Within r²SCAN, tetragonal KIO<sub>2</sub>F<sub>2</sub> in P-4 is found to have a computed min. direct gap of 4.87 eV.
Within HSE, Li4CaN3H3 in Imm2 is found to have a computed min. direct gap of 3.74 eV.
Within HSE, K2Al2As2O7 in R-3m is found to have a computed min. direct gap of 5.84 eV.
tetragonal Rb<sub>2</sub>CaSiO<sub>4</sub> in I-4 was studied in HSE, where its computed min. direct gap equals 5.11 eV.
Within HSE, trigonal Na<sub>2</sub>ThP<sub>2</sub> in P-3m1 is found to have a computed min. direct gap of 2.24 eV.
orthorhombic HIO<sub>3</sub> in P2<sub>1</sub>2<sub>1</sub>2<sub>1</sub> was studied in HSE06+D3, where its computed min. direct gap equals 4.76 eV and its mass per unit volume equals 4.64 g/cc. Experimentally, HIO3 (P212121) has a density of 4.63 g/cm³ (single crystal, 293 K, ultrasonic velocity).
Within HSE, BiCdAsBr2 in P3m1 is found to have a computed min. direct gap of 1.19 eV.
Na2TiO3 in C2/c was studied in HSE, where its computed min. direct gap equals 5.08 eV.
tetragonal Zn<sub>4</sub>BAsO<sub>4</sub> in I-4 was studied in HSE, where its computed min. direct gap equals 2.13 eV.
rhombohedral Tl<sub>2</sub>SrS<sub>2</sub> in R-3m was studied in HSE, where its computed min. direct gap equals 2.13 eV.
tetragonal LiInPo<sub>2</sub> in I-42d was studied in HSE, where its computed min. direct gap equals 1.28 eV.
monoclinic As<sub>5</sub>Te<sub>7</sub>I in Cm was studied in HSE, where its computed min. direct gap equals 0.78 eV.
orthorhombic SrHgGeSe<sub>4</sub> in Ama2 was studied in HSE, where its computed min. direct gap equals 1.98 eV. Experimentally, it has a band gap of 2.42 eV (powder).
rhombohedral NaAuF<sub>2</sub> in R-3m was studied in HSE, where its computed min. direct gap equals 4.21 eV.
Ag2HgSI2 in Cmc21 was studied in HSE, where its computed min. direct gap equals 2.44 eV.
Within HSE, CaCdTi2O6 in R3 is found to have a computed min. direct gap of 4.39 eV.
Within r²SCAN+U, perovskite FeTiO<sub>3</sub> is found to have a computed min. direct gap of 1.54 eV.
Within r²SCAN, orthorhombic K<sub>2</sub>ZnO<sub>2</sub> in Ibam is found to have a computed min. direct gap of 2.68 eV.
Within HSE, orthorhombic Ba<sub>2</sub>SiO<sub>4</sub> is found to have a computed min. direct gap of 6.42 eV.
NaCaScF6 in P3 was studied in HSE, where its computed min. direct gap equals 8.87 eV and its mass per unit volume equals 3.61 g/cc.
Within DFT-LDA, monoclinic Sc<sub>2</sub>(SCN)<sub>4</sub>S in C2/m is found to have a computed min. direct gap of 0.38 eV.
Within HSE, triclinic BaCdP<sub>2</sub>O<sub>7</sub> in P-1 is found to have a computed min. direct gap of 5.90 eV.
tetragonal AuI<sub>2</sub>Br in P4<sub>1</sub>2<sub>1</sub>2 was studied in HSE, where its computed min. direct gap equals 1.04 eV.
monoclinic Ca<sub>2</sub>TiGeO<sub>6</sub> in P2<sub>1</sub>/m was studied in HSE, where its computed min. direct gap equals 4.58 eV.